According to HSE06, gallium selenide in Pnnm, orthorhombic (remark: doubtful: it includes the strain energy of another functional's geometry) has an E_f of -0.60 eV per atom. Experimentally, GaSe (phase not stated) has a formation enthalpy of -38.5 kcal/mol (298 K).
According to r2SCAN, Ta2GeSi3 in P4/nmm has a calculated bandgap energy of 0.00 eV. When TaGe0.5Si1.5 (alloy) is measured, the band gap is 0 eV (metallic, no gap).
According to r2SCAN, Cs2GeF2Cl4 in I4/mmm has a length of lattice vector a of 7.055 angstrom, a unit cell dimension c of 10.29 angstrom, a ρ of 3.361 g/cc, a mean nearest-neighbor separation of 2.424 angstrom, a shortest Ge–neighbor distance in the first coordination shell of 1.801 angstrom and a longest center-to-vertex distance in the Ge coordination polyhedron of 1.801 angstrom.
According to r²SCAN-L, ScNbAl4 in F-43m, cubic has an E_f of -0.47 eV per atom.
According to GAM, 2H delafossite silver aluminate (-0.75% biaxial strain parallel to (11-20)) has an ε_s of 10.9.
According to HSE06, Mn in R-3m has an average volume per atom of 10.2 Å³/atom. Measurements on Mn (I-43m) find a volume of 12.21 Å³/atom (298 K, diffraction).
At the r2SCAN level, SrYAgSe3 in Cmcm, orthorhombic shows an ε_s of 17.2.
At the PET-OMat-S (machine-learned potential) level, Heusler TaNi2Ga (remark: without LO-TO splitting) shows a maximum zone-center phonon frequency (no LO-TO splitting) of 192 cm-1.
According to PBEsol, delafossite CuInO2 in R-3m has a calculated direct gap E_g,dir of 0.781 eV.
At the r2SCAN level, SbAlO3 in Pm-3m, cubic shows a ρ of 6.321 g/cc, a mean nearest-neighbor separation of 2.017 angstrom, a length of lattice vector a of 3.725 angstrom and an average distance from the Sb site to its 12 nearest neighbors of 2.634 angstrom.
At the r2SCAN level, RbNaAuBi in Ama2, orthorhombic (remark: doubtful) shows a direction-averaged optical dielectric constant of 9.513 and a n_∞ (orientational average) of 3.084.
According to PBEsol, La2Y2O4TeSe in Amm2, orthorhombic (remark: without LO-TO splitting) has a maximum zone-center phonon frequency (no LO-TO splitting) of 572 cm-1.
According to PET-MAD-S 1.6 (machine-learned potential), Li4RaSb2 in R-3m, rhombohedral (-0.5% biaxial strain parallel to (0001)) has a strain energy E_s of 0.289 meV atom⁻¹ and an average in-plane stress (tensile positive) of -0.356 GPa.
According to r2SCAN, BaSnSeO6 in P312 has a calculated direct gap E_g,dir of 3.116 eV.
At the EAM (force field) level, PtPd2Cu in P4/mmm shows an average volume per atom of 13.9 Å³/atom.
According to r²SCAN+D3(BJ), strontium peroxide in Cmcm, orthorhombic (+1% biaxial strain parallel to (001)) has an ε_s of 6.5.
According to PBEsol, K2YCoO4 in Pm has an E_f of -1.87 eV per atom.
According to HSE06, rubidium tellurate in I4/mmm, tetragonal has a C13 of 20.96 GPa, a C33 of 59.51 GPa, a C44 of 16.77 GPa, a Poisson's ratio (Voigt–Reuss–Hill average) of 0.231, a polycrystalline longitudinal sound velocity of 4.475 km/s and a S-wave velocity of the polycrystalline material of 2.647 km/s.
According to PBEsol, Al8PAs7 in R3m has a S-wave velocity of the polycrystalline material of 3.367 km/s and a Debye temperature from elastic constants of 394.9 K.
According to HSE06, Ga3AlNAs3 in Amm2, orthorhombic has an average volume per atom of 19.7 Å³/atom.
According to PBEsol, Al3BN2P2 in P-4m2 has a Hill-averaged shear modulus G_H of 92.77 GPa, a Young's modulus (Voigt–Reuss–Hill average) of 231.3 GPa, a C11 of 302.8 GPa, a C12 of 45.05 GPa and a C13 of 115.6 GPa.
According to PBEsol, Ti5Ru in Cmmm, orthorhombic has an average volume per atom of 15.7 Å³/atom.
At the PET-OMat-S (machine-learned potential) level, Sr4Zn2SbAsBi2 in Cm, monoclinic shows a bulk modulus B of 31 GPa.
According to PBEsol on HSE06 bands+SOC, MgZn3O4 in P-4m2, tetragonal has an electron mobility (directional average, 300 K) of 248.1 cm2/V·s, a μ_e in the basal plane at 300 K of 251.3 cm2/V·s and an electron mobility along the c axis at 300 K of 241.7 cm2/V·s.
According to LDA, wurtzite boron arsenide (uniaxial [0001] strain of -1.5%) has a calculated bandgap energy of 1.06 eV. Experiment gives unstrained BAs (zincblende, F-43m) a band gap of 1.82 eV.
At the LDA level, scandium phosphate in P2/c, monoclinic (remark: doubtful: it includes the strain energy of another functional's geometry) shows an E_f of -3.02 eV per atom.
According to PBEsol, CaGe in Cmcm, orthorhombic (lattice fixed to that of CaSn) has a calculated bandgap energy of 0.00 eV.
At the PBEsol level, GaAl2N2As in P2_1, monoclinic shows a n_∞ (orientational average) of 2.838.
According to PBEsol, AgLaSn in P4/nmm, tetragonal has a density of states within about 0.2 eV of the Fermi energy of 0.389 states/eV per atom, an unscreened plasma energy averaged over polarisation directions of 2.314 eV, a Drude plasma frequency for light polarized in the basal plane of 2.622 eV, a Drude ħω_p (c-axis component) of 1.519 eV, a mean ρ_0 × λ over crystal directions of 37.80 10⁻¹⁶ Ω m² and a resistivity–mean free path product in the basal plane of 32.10 10⁻¹⁶ Ω m².
According to HSE06+BSE, CuAu-ordered AlGaN2 in P-4m2, tetragonal has a n at 589 nm including e–h interaction of 2.253.
At the optB88-vdW level, orthorhombic iridium monosilicide shows a density of states within about 0.4 eV of the Fermi energy of 0.408 states/eV per atom.
At the HISS level, Ti2CN in P3m1, trigonal shows a calculated bandgap energy of 0.00 eV.